Computed values

crystal; space group; system; functional; remark; work function Φ [eV]; expt.
hcp cobalt; P6₃/mmc, hexagonal; (0001) surface plane, film thickness 14.1 Å; DFT (r2SCAN); -; 5.00; work function 5.1 eV (hcp, (0001) face, 300 K, photoemission)
V₃B₄; Immm, orthorhombic; (100) surface plane, film thickness 4.4 Å; DFT (PBEsol); -; 4.77; -
monoclinic tungsten diphosphide; -; (100) surface plane, film thickness 11.1 Å; DFT (PBEsol); -; 4.70; -
Fe2P-type Pt₂Ge; P6̄2m, hexagonal; (101̄0) surface plane, film thickness 5.9 Å; DFT (PBE); -; 4.97; -
delta′-niobium nitride; P6₃/mmc, hexagonal; (101̄0) surface plane, film thickness 10.1 Å; DFT (LDA); -; 4.31; NbN (phase not stated): work function 3.92 eV
ordered WSe₁.₇₅S₀.₂₅; -; Sb at the W position (Sb_W) (next to 6 Se) in a sheet, 8.33% Sb-doped; DFT (PBEsol); doubtful; 4.83; -
LaTiGe₂; Cmcm, orthorhombic; (001) surface plane, film thickness 8.3 Å; DFT (PBEsol); -; 3.46; -
rock-salt HfN; Fm-3m; (001) surface, 11.2 Å film; DFT (PBE); -; 2.17; HfN (Fm-3m): work function 3.7 eV